We ran DD-RSH-CAM with spin-orbit coupling on hexagonal YAlO3 (r2SCAN-optimized structure) and found that its theoretical min. direct gap is 7.25 eV.

When Mn2Mo3O8 (P63mc) is calculated with DFT (r2SCAN), the theoretical min. direct gap is 1.17 eV.

When orthorhombic GeS (Pnma) (on the r2SCAN+rVV10 structure) is calculated with QSGW with the vertex, the theoretical min. direct gap is 1.97 eV. Experimentally, it has a smallest direct gap of 1.59 eV (single crystal, 295 K, photoreflectance).

We ran hybrid DFT (HSE06) on Tl2CdSnSe4 (I-42m) and found that its theoretical min. direct gap is 1.28 eV. When it is measured, the band gap is 1.32 eV (300 K, optical absorption).

When AlH3 (R-3c) is calculated with BEEF-vdW, the theoretical min. direct gap is 2.35 eV. Measurements on AlH3 (R-3c) find an optical gap of 3.72 eV (powder, UV-vis diffuse reflectance absorption edge).

When Tm2CdS4 (Fd-3m) is calculated with DFT (r2SCAN) (remark: 4f levels left out), the theoretical min. direct gap is 1.61 eV. When it is measured, the band gap is 2.4 eV (spinel).

We ran r2SCAN0 on LiCu3TiS4 (P-43m) and found that its theoretical min. direct gap is 3.94 eV.

We ran BLYP on Li2B4O7 (I41cd) and found that its theoretical min. direct gap is 5.56 eV. As measured, it has an optical gap of 7.3 eV (absorption edge).

We ran r2SCAN0 on RbTi2(PO4)3 (R-3c) and found that its theoretical min. direct gap is 5.66 eV.

We ran hybrid DFT (HSE06) on rutile FeF2 (P42/mnm) and found that its theoretical min. direct gap is 3.81 eV.

When andradite (Ca3Fe2Si3O12) is calculated with HSE06+D3, the theoretical min. direct gap is 4.03 eV.

We ran DFT (r2SCAN) on Cd12Ge17B8O58 (P-4) and found that its theoretical min. direct gap is 2.81 eV.

We ran G0W0@r2SCAN, plus r2SCAN's shift by spin-orbit coupling on Ba2B10O17 (P-1) (r2SCAN-optimized structure) and found that its theoretical min. direct gap is 9.11 eV.

We ran G0W0@HSE06 on spinel CdIn2O4 (Fd-3m) (r2SCAN-optimized structure) and found that its theoretical min. direct gap is 3.35 eV.

We ran G0W0@r2SCAN on K3SmAs2S8 (C2/c) (at the r2SCAN+rVV10 geometry) (remark: 4f levels left out) and found that its theoretical min. direct gap is 3.71 eV. In the lab, K3SmAs2S8 (C2/c) shows a band gap of 2.2 eV (UV/vis/NIR spectroscopy).

We ran PBE0 on ErCl3 (C2/m) (remark: 4f levels left out) and found that its theoretical min. direct gap is 7.46 eV.

We ran HSE06+D3 on Ba2V2Te2O11 (P21/m) and found that its theoretical min. direct gap is 4.65 eV.

When AgBiP2Se6 (R-3) (at the r2SCAN+rVV10 geometry) is calculated with DD-RSH-CAM with spin-orbit coupling, the theoretical min. direct gap is 1.79 eV. In experiments on it, the smallest direct gap is 1.67 eV (at 20 K, by thermoreflectance, on a thin flake).

We ran an optimally tuned hybrid with spin-orbit coupling on zinc-blende GaAs (r2SCAN-optimized structure) and found that its theoretical min. direct gap is 1.25 eV. Experiment gives it a band gap of 1.42 eV (298 K, direct).

We ran CAM-B3LYP on InPS4 (I-4) (r2SCAN-optimized structure) and found that its theoretical min. direct gap is 6.44 eV. Measurements on it find a band gap of 3.44 eV.

We ran B3LYP on CdI2-type FeI2 (at the r2SCAN+U+rVV10 geometry) and found that its theoretical min. direct gap is 2.64 eV.

When vacancy-ordered double perovskite Rb2SnBr6 (Fm-3m) is calculated with hybrid DFT (HSE06), the theoretical min. direct gap is 2.61 eV.

We ran G0W0@PBE on K2ReH9 (P-62m) (r2SCAN-optimized structure) and found that its theoretical min. direct gap is 7.80 eV.

When Gd3Ga5O12 (Ia-3d) is calculated with vdW-DF3-opt2, the theoretical min. direct gap is 3.22 eV. In the lab, it shows a band gap of 5.66 eV (single crystal, spectroscopic ellipsometry and transmittance).